{"compound": "SnAg2BaS2Se2", "space_group": "No. 5", "method": "PBEsol", "remark": "doubtful: the gap is so narrow that the bands may be crossed or inverted", "calculated minimum direct band gap [eV]": 0.364}
{"compound": "W2S5O", "space_group": "No. 12", "method": "PET-MAD-S 1.6 (machine-learned potential)", "remark": "doubtful: it relaxed to a cell whose proportions differ from the given one's by over 8%", "bulk modulus B_0 [GPa]": 40}
{"compound": "chalcopyrite AgInSe2", "space_group": "I-42d", "observed": "volume 27.00 Å³/atom (diffraction)", "method": "SevenNet-0 (machine-learned potential)", "average volume per atom [Å3/atom]": 29.1}
{"compound": "ordered Ge0.75Si0.25O2", "space_group": "No. 65", "method": "PET-OMAD-S (machine-learned potential)", "remark": "without LO-TO splitting", "highest optical phonon frequency at Γ [1/cm]": 835}
{"compound": "AsF4", "space_group": "No. 1", "system": "under 1.5 GPa pressure", "method": "rVV10", "average volume per atom [Å3/atom]": 13.1}
{"compound": "In2Al3P5", "space_group": "I-4m2", "system": "at 2 GPa", "method": "vdW-DF3-opt2", "average volume per atom [Å3/atom]": 22.1}
{"compound": "V2CGe", "space_group": "No. 194", "system": "applied [1-100]–[11-20] shear of +3.38%", "method": "r2SCAN", "average nearest-neighbour interatomic distance [Å]": 2.162, "shortest V nearest-neighbour distance [Å]": 2.016, "largest V–ligand distance in the first coordination shell [Å]": 2.055}
{"compound": "RuNb5", "space_group": "No. 123", "method": "SevenNet-l3i5 (machine-learned potential)", "lowest zone-center optical phonon frequency (negative if imaginary) [1/cm]": 55.20}
{"compound": "ordered CoAlSn0.5Si0.5", "space_group": "No. 74", "method": "PBEsol", "average volume per atom [Å3/atom]": 14.7}
{"compound": "GaIn2Ag3O6", "space_group": "No. 12", "method": "WC", "remark": "doubtful: it includes the strain energy of another functional's geometry", "excess enthalpy over a mechanical mixture of R-3m AgInO2 and R-3m AgGaO2 [meV per atom]": 11.17}
{"compound": "Hg3BeS4", "space_group": "No. 121", "system": "-1% (001) biaxial strain", "method": "GW (G0W0@r²SCAN)", "calculated minimum direct band gap [eV]": 1.315}
{"compound": "Ir3RuSr8", "space_group": "No. 221", "method": "PET-OMat-S (machine-learned potential)", "Voigt–Reuss–Hill shear modulus [GPa]": 14.66, "Hill Young's modulus E_H [GPa]": 38.63, "Γ-point frequency of the computational cell's topmost phonon branch [1/cm]": 152.1, "ν_VRH": 0.318, "longitudinal sound velocity v_l (polycrystalline) [km/s]": 3.037, "transverse elastic wave velocity in the polycrystal [km/s]": 1.570}
{"compound": "SnHfO4", "space_group": "No. 47", "method": "r2SCAN", "average volume per atom [Å3/atom]": 12.3}
{"compound": "B3N2As", "space_group": "I-4m2", "system": "+2.25% uniaxial strain along [110]", "method": "r2SCAN", "strain energy E_s [meV per atom]": 5.842, "axial stress under uniaxial loading (tensile positive) [GPa]": 10.51}
{"compound": "SbPO4", "space_group": "Cmcm", "method": "r2SCAN", "calculated band-gap energy [eV]": 4.23}
{"compound": "Ca3GeO5", "space_group": "No. 215", "method": "r2SCAN", "lowest zone-center optical phonon frequency (negative if imaginary) [1/cm]": 152.4, "ε_∞ (isotropic average)": 3.304, "static refractive index n(0) averaged over directions": 1.818, "birefringence (n_e − n_o)": 0.000}
{"compound": "SnAuSb", "space_group": "No. 216", "method": "HSE06", "average volume per atom [Å3/atom]": 26.0}
{"compound": "TiMg6O8", "space_group": "No. 225", "method": "TASK", "m_h* (harmonic average over directions) [m_e]": 2.087}
{"compound": "BeHgCd2S4", "space_group": "No. 160", "method": "PBEsol", "formation enthalpy [eV atom⁻¹]": -0.54}
{"compound": "AgZn2I5", "space_group": "P1", "system": "at 1.5 GPa", "method": "r2SCAN", "remark": "without LO-TO splitting", "highest optical phonon frequency at Γ [1/cm]": 207}
{"compound": "HfPdPtAu", "space_group": "F222", "method": "r2SCAN", "electronic density of states near the Fermi level (within about 0.4 eV) [states/eV per atom]": 0.281, "Γ-point frequency of the computational cell's topmost phonon branch [1/cm]": 181.0, "excess enthalpy over a mechanical mixture of I4/mmm HfPd2Au and I4/mmm HfPt2Au [meV per atom]": -11.00}
{"compound": "CaMgS2", "space_group": "P4/mmm", "method": "PBEsol", "bulk modulus B_0 [GPa]": 68}
{"compound": "Mo5Ti", "space_group": "No. 65", "method": "PBEsol", "remark": "without LO-TO splitting", "highest optical phonon frequency at Γ [1/cm]": 307}
{"compound": "PtNiGe", "space_group": "P4/nmm", "method": "BEEF-vdW", "formation enthalpy [eV atom⁻¹]": -0.36}
{"compound": "RhV", "space_group": "No. 65", "system": "uniaxial [001] strain of +0.8%", "method": "r2SCAN", "calculated band-gap energy [eV]": 0.00}
{"compound": "CaAg4Sb2", "space_group": "R-3m", "method": "OFR2", "electronic density of states near the Fermi level (within about 0.2 eV) [states/eV per atom]": 0.157}
{"compound": "ordered OsAl0.5In0.5O4", "space_group": "No. 2", "method": "LDA", "remark": "doubtful", "average volume per atom [Å3/atom]": 10.5}
{"compound": "OsLaH6", "space_group": "No. 166", "system": "in the ThOsH6 lattice", "method": "LDA", "electronic density of states near the Fermi level (within about 0.2 eV) [states/eV per atom]": 0.595, "spin polarization P close to the Fermi level [%]": -18.64, "largest local spin magnetic moment μ_spin [μB]": 0.506}
{"compound": "Mo3ZrC2N2", "space_group": "No. 47", "method": "PBEsol", "remark": "without LO-TO splitting", "highest optical phonon frequency at Γ [1/cm]": 622}
{"compound": "Ga2NiPtCa", "space_group": "No. 119", "method": "SevenNet-l3i5 (machine-learned potential)", "remark": "doubtful: it relaxed to a cell whose proportions differ from the given one's by over 8%", "C44 [GPa]": 21.25, "ν_VRH": 0.411, "longitudinal sound velocity v_l (polycrystalline) [km/s]": 3.602, "transverse elastic wave velocity in the polycrystal [km/s]": 1.401, "θ_D from the mean sound velocity [K]": 179.3}
{"compound": "AgCo2Hf", "space_group": "No. 123", "method": "r2SCAN", "lowest zone-center optical phonon frequency (negative if imaginary) [1/cm]": 120.3}
{"compound": "CuAuSb", "space_group": "No. 216", "system": "in the AuSnSb lattice", "method": "HSE06", "lowest zone-center optical phonon frequency (negative if imaginary) [1/cm]": -50.61}